| crystal | symmetry | system | functional | remark | computed smallest direct gap [eV] | experiment |
|---|---|---|---|---|---|---|
| monoclinic InGaAlP3 | Cm | +0.8% biaxial strain in the (100) plane | r²SCAN | - | 2.050 | - |
| tetragonal LuAlO3 | I4/mcm | - | GGA-PBE | - | 4.163 | - |
| monoclinic ScB2N3 | C2/m | on the lattice of AlB2N3 | HSE | doubtful: the cells may differ in a second way, such as a distortion that only some of them made, so their differences needn't come from the stated change | 2.814 | - |
| Sn3S4Se2 | P-3m1 | - | HSE | - | 1.661 | - |
| rhombohedral Li8PbO6 | R-3 | - | HSE | - | 4.174 | - |
| cubic PbTiO3 | Pm-3m | on the lattice of PbZrO3 | GW (G0W0 from PBE) | - | 2.631 | - |
| orthorhombic ordered Si0.5Ge0.5 | Pmm2 | - | mBJ | - | 1.341 | - |
| orthorhombic ordered W0.5Mo0.5O3 | Amm2 | - | GW (G0W0 from PBE) | - | 2.665 | - |
| CdSe | - | atomically thin sheet | HSEsol | - | 2.111 | - |
| trigonal GaAlBN3 | P3m1 | - | HSE | - | 4.563 | - |
| wurtzite AlSb | - | +2.25% biaxial strain in the (0001) plane | optB88-vdW | - | 0.722 | unstrained AlSb (zincblende, F-43m): smallest direct gap = 2.3 eV (295 K, critical point E0, electroreflectance) |
| orthorhombic Li2SiO3 | Cmc2_1 | -3.6% biaxial strain in the (001) plane, other dimensions held | GGA-PBEsol | - | 5.752 | - |
| GaTe | - | atomically thin sheet, -0.75% uniaxial strain along a shortest lattice vector | rSCAN | - | 2.502 | - |
| monoclinic LaBi3O8 | Cm | +3% biaxial strain in the (100) plane | mBJ | - | 1.750 | - |
| monoclinic ordered Ga0.4Al0.6P0.6As0.4 | Cm | -4.5% biaxial strain in the (100) plane | GGA-PBE | - | 1.333 | - |
| monoclinic CdSnO3 | Cm | +1% biaxial strain in the (100) plane | GGA-PBE | - | 0.305 | unstrained CdSnO3 (Pnma): band gap = 3.0 eV (powder) |
| rhombohedral NaBiS2 | R-3m | -0.5% biaxial strain in the (0001) plane | HSE06@PBE | - | 2.264 | NaBiS2 (alloy, Fm-3m): band gap = 1.4 eV (nanostructure, optical absorption) |
| MoO3 | - | atomically thin sheet, +1.5% biaxial strain in its plane | HSE | - | 4.134 | - |
| ferroelectric orthorhombic HfO2 | - | - | GGA-PBE | - | 4.602 | HfO2 (monoclinic, P21/c): smallest direct gap = 5.61 eV (powder, 300 K, diffuse reflectance) |
| monoclinic SnSSe | P2/m | +1% uniaxial strain along [001] | PBE+D3(BJ) | - | 0.994 | - |
| InGaO3 | R-3 | -1.2% biaxial strain in the (0001) plane | HSE06@PBE | - | 3.546 | unstrained InGaO3 (β-Ga2O3 type, C2/m): band gap = 3.3 eV (approximate) |
| trigonal Hf2ZrO6 | P-3m1 | - | PBE0@PBE | - | 6.256 | - |
| AlGaAs2 | P-4m2 | -1.6% biaxial strain in the (001) plane | GGA-PBE | - | 0.901 | - |
| monoclinic ordered Si1.5Ge0.5C | Cc | -2.4% biaxial strain in the (001) plane | DFT-LDA | doubtful: the gap is so narrow that the bands may be crossed or inverted | 0.081 | - |